Au2PdZn6 (C2/m) by BLYP (remark: doubtful: it includes the strain energy of another functional's geometry) → formation energy -0.15 eV/atom
FeLa2O6Zn (R-3), Ti substitutional on La, site fraction 1/8 by r²SCAN+rVV10 → net spin moment of the cell 17 μB, largest spin moment on one atom 3.944 μB
C2CaCoFe(100) surface (I-4m2), 6.8 Å thin film by LDA (remark: doubtful: it includes the strain energy of another functional's geometry) → surface energy 2.55 J/m2
Pt6AlIn (Fm-3m) by SevenNet-0 (machine-learned potential) → bulk modulus 221 GPa
BSc3Tl (Pm-3m) by PBEsol → density of states within about 0.4 eV of the Fermi level 0.993 states/eV per atom
AlCoTa4 (P4/mcc), neutral Co antisite on the Al site, supercell of 24 atoms by r²SCAN+rVV10 → density of states within about 0.4 eV of the Fermi level 0.853 states/eV per atom
AuCu5Sn6(11-20) surface (R-3), 3.6 Å thin film by PBEsol → surface energy 0.76 J/m2
Ge2PTi3Zr3 (P-62m), neutral Ge vacancy, supercell of 27 atoms by PBEsol → density of states within about 0.4 eV of the Fermi level 0.638 states/eV per atom
N2PSbTi4 (P-6m2), O substitutional on P, site fraction 1/4 by r²SCAN+rVV10 → substitution energy -1.93 eV
AcHO(10-10) surface (R-3m), 3.6 Å thin film by HSE06 (remark: doubtful: it includes the strain energy of another functional's geometry) → surface energy 0.87 J/m2
GaIrTiZn (F-43m) by MACE-MPA-0 (machine-learned potential) (remark: doubtful: the cell is unstable against strain in DFT) → elastic constant C11 172.4 GPa, elastic constant C12 178.0 GPa, elastic constant C44 79.76 GPa
ZrTaW2C4 (P21/m) by BEEF-vdW (remark: doubtful: it includes the strain energy of another functional's geometry) → formation energy -0.32 eV/atom
B2Ga2InP5 (R3m) by r2SCAN → hole mass (harmonic mean over directions) 0.329 m_e
Ir3Ni (P-6m2) by r2SCAN → density of states within about 0.2 eV of the Fermi level 1.336 states/eV per atom, mean Fermi velocity 3.508 10⁵ m/s
ordered Cd0.25Zn0.75S0.75Te0.25 (Cm) by r2SCAN → computed widest gap near the Fermi level 0.729 eV, computed gap between filled and empty levels 0.729 eV
LaAgSeTe (P21/c) by HSE06 → lattice constant a 6.846 Å, lattice constant b 8.015 Å, lattice constant c 7.891 Å
NaBeP (P4/nmm), (100) surface, 9.4 Å film by HSE06 → computed band gap 1.83 eV
As3La2Pd4Te (P-4m2), neutral As antisite on the Pd site (site 3 of 3), supercell of 30 atoms by r2SCAN → density of states within about 0.4 eV of the Fermi level 0.437 states/eV per atom
CuIrZn6 (Pmm2), Ni substitutional on Cu, site fraction 1/4 by r²SCAN+SOC → density of states within about 0.4 eV of the Fermi level 0.291 states/eV per atom
NbO8TiV2 (Pm) by optB88-vdW → net magnetic moment 0.25 μB/atom
potassium cuprate(III) (KCuO2) (Cmcm), (100) surface plane, 8.9 Å thin film by PBEsol → electron affinity 3.31 eV
KLi2NiO2 (I4/mmm) by LDA+U → spin polarisation near the Fermi level -100 %, largest spin moment on one atom 0.784 μB
Mn5B2Ge (Fmmm) by PBEsol → lattice constant a 7.844 Å, lattice constant b 7.844 Å, lattice constant c 10.32 Å
calcium metavanadate (CaV2O6) (C2/m), Ga substitutional on vanadium, site fraction 1/6 by PBEsol (remark: doubtful) → computed widest gap near the Fermi level 1.860 eV, computed gap between filled and empty levels 0.257 eV
Pd2Zn5 (P4/mbm), (100) surface, 8.7 Å film by HSE06 (remark: doubtful: it includes the strain energy of another functional's geometry) → surface energy 1.17 J/m2
CPtSc3 (Imma), neutral C vacancy, 30-atom supercell, referenced to the pure elements by r²SCAN+D3(BJ) → formation energy 1.36 eV
CuF2MnO2 (Cmmm) by HSE06 → density of states within about 0.4 eV of the Fermi level 0.133 states/eV per atom, spin polarisation near the Fermi level 100 %, largest spin moment on one atom 3.269 μB
Cu2CdGeSe4 (Pmn21) by r2SCAN → lattice constant a 8.103 Å, lattice constant b 6.891 Å, lattice constant c 6.620 Å; vs measured: a = 8.051, b = 6.862, c = 6.586 Å (295 K, powder XRD, on the paper's own axes)
CoIrNiPdSi2 (Pmm2) by vdW-DF-cx → density of states within about 0.4 eV of the Fermi level 0.779 states/eV per atom
AlCu8(110) surface (I4/mmm), 10.8 Å thin film by r²SCAN+D3(BJ)-ATM (remark: doubtful) → density of states within about 0.2 eV of the Fermi level 0.379 states/eV per atom
AgO8W2Y (C2/m), neutral O vacancy (site 3 of 5), 24-atom supercell, referenced to the pure elements by WC (remark: doubtful: it includes the strain energy of another functional's geometry) → formation energy 5.00 eV
ordered HfS0.2Se1.6Te0.2 (Cm), 2D sheet, 1 monolayer by HSE06+D3 → ionization energy 5.94 eV